rhombohedral H4 La2 S1 (space group R-3m, rhombohedral) by DSH -> calculated minimum vertical band gap 3.377 eV
rhombohedral ordered InP0.5As0.5 (space group R3m, rhombohedral) by hybrid DFT (HSE06) -> calculated minimum vertical band gap 0.772 eV
trigonal Ca1 I6 Rb1 Sb1 (space group P312, trigonal), under biaxial strain of +0.75% in the (0001) plane by hybrid DFT (HSE06) -> calculated minimum vertical band gap 3.257 eV, energy difference ΔE with respect to the unstrained lattice 0.314 meV per atom, average in-plane stress (σ_xx + σ_yy)/2 (tensile > 0) 0.138 GPa
rhombohedral ordered Cd0.8Zn0.2Se0.4Te0.6 (space group R3m, rhombohedral) by LAK -> calculated minimum vertical band gap 0.737 eV
rhombohedral In2 N4 Sc1 Y1 (space group R3m, rhombohedral), -1% [0001] uniaxial strain by hybrid DFT (HSE06) -> calculated minimum vertical band gap 2.553 eV
orthorhombic Ba2 O5 Rb1 Ta1 (space group Immm, orthorhombic), under biaxial strain of -0.8% in the (010) plane by TASK -> calculated minimum vertical band gap 4.636 eV
orthorhombic ordered Si0.5Sn0.5 (space group I212121, orthorhombic) by GW (G₀W₀@PBE) -> calculated minimum vertical band gap 0.645 eV
CuLu3Sb2Te2 (space group P-4m2) by HISS -> calculated minimum vertical band gap 2.185 eV
trigonal Mg1 O3 Zn2 (space group P3m1, trigonal), at 10 GPa by hybrid DFT (HSE06) -> calculated minimum vertical band gap 3.143 eV [experiment: Mg1 O3 Zn2 (alloy, P63mc): band gap 3.99 eV (film, optical transmission)]
monoclinic Be1 Hg1 S2 (space group Cm, monoclinic), under biaxial strain of +1.5% in the (001) plane by r2SCAN+D3(BJ)-ATM -> calculated minimum vertical band gap 1.491 eV
hexagonal Al1 As1 H1 Na1 (space group P63mc, hexagonal), -1% [11-20] uniaxial strain by evGW@r2SCAN -> calculated minimum vertical band gap 4.233 eV
monoclinic F8 Sr1 Y2 (space group C2/m, monoclinic) by DFT (r2SCAN) -> calculated minimum vertical band gap 7.973 eV
monoclinic Ba2 Cl2 Hg1 O2 (space group C2/m, monoclinic) by DSH -> calculated minimum vertical band gap 7.204 eV
zinc-blende beryllium sulphide (space group F-43m, cubic), +2% biaxial strain in (110), no Poisson relaxation by hybrid DFT (HSE06) -> calculated minimum vertical band gap 6.479 eV
MgHfO3 (space group R-3) by N12-SX -> calculated minimum vertical band gap 6.927 eV
Ba5Sb2OTe (space group P4/mmm), on the lattice of Ba5Sb2OSe by WC -> calculated minimum vertical band gap 0.413 eV